Simulation summary

PBE+U predicts that Eu2Cu5Si8 (P-3m1) has a mean atomic volume of 17 Å3/atom.

DFT (r2SCAN) predicts that tetragonal zirconium oxysulfide (P4/nmm, No. 129) (biaxial ε∥ = -3.6%, (110) plane) has an electron effective mass m* of 0.40 m_e.

DFT (PBEsol) predicts that SnSi3C4 (P3m1) (+1.5% biaxial strain in the (0001) plane) has a static dielectric constant κ of 12.

DFT (PBE) gives rock-salt silver chloride (Fm-3m, No. 225) (-3% (111) biaxial strain, out-of-plane dimension fixed) (remark: without LO-TO splitting) a highest-frequency Γ mode without LO–TO splitting of 126 cm^-1. As measured, unstrained AgCl (Fm-3m) has a highest zone-centre phonon of 119 cm⁻¹ (25 K, far-infrared reflection).

DFT (PBE) predicts that platinum(II) sulfide (P42/m, No. 84) (at the lattice parameters of PdS) (remark: doubtful: the gap is so narrow that the bands may be inverted) has an electron effective mass m* of 0.72 m_e.

DFT (PBEsol) gives InBN2 (P3m1, No. 156) (remark: doubtful) a ⟨ε∞⟩ of 8.083.

DFT (PBEsol) gives rock-salt SnP (Fm-3m) a crystal density of 5.929 g/cm³, an average nearest-neighbor distance of 2.757 Å, an a of 5.515 Å and an average distance from the P site to its 6 nearest neighbors of 2.757 Å. Experimentally, SnP (Fm-3m) has a density of 5.86 g/cm³ (NaCl type, high-pressure phase quenched to ambient, powder X-ray diffraction) and a = 5.536 Å (NaCl type).

DFT (r2SCAN) gives Hg2Be3S2Se3 (R3m) a calculated minimum direct band gap of 0.201 eV.

DFT (PBE) predicts that Ti2CSi (Pmmn, No. 59) (at the lattice parameters of Zr2CSi) has a mean density of states in a window of roughly ±0.2 eV centred on EF of 0.526 states/eV per atom.

PET-OMAD-S (machine-learned potential) predicts that lanthanum indium nitride (LaIn2N3) (P-3m1, No. 164) (P-3m1-ordered, unlike-pair fraction 17%) has an energy relative to the P-3m1 ordering with 33% unlike pairs of 37.43 meV/atom.

HSE06@PBE gives yttrium indium aluminum nitride (YInAl2N4) (Pmmm, No. 47) a calculated minimum direct band gap of 2.353 eV.

DFT (r2SCAN) gives Sb2WO6 (Aea2) a harmonic mean of the directional hole effective masses of 1.927 m_e.

rigid-ion Morse (force field) predicts that t-zirconia (biaxial ε∥ = -1.5%, (001) plane) (remark: doubtful) has a mean atomic volume of 11 Å3/atom. Experimentally, unstrained ZrO2 (P42/nmc) has a volume of 11.13 Å³/atom (diffraction).

PBE+D3(BJ) gives the Pb-Sn compound PbSn9 (C2, No. 5) an electronic density of states at the Fermi level N(EF) of 0.455 states/eV per atom.

DFT (r2SCAN) gives VNbO4 (Cmmm) (at 16 GPa) a magnetic moment of 0.3 μB per atom.

BLYP predicts that Hf3Si3N8 (P-6, No. 174) has a calculated E_gap of 2.3 eV.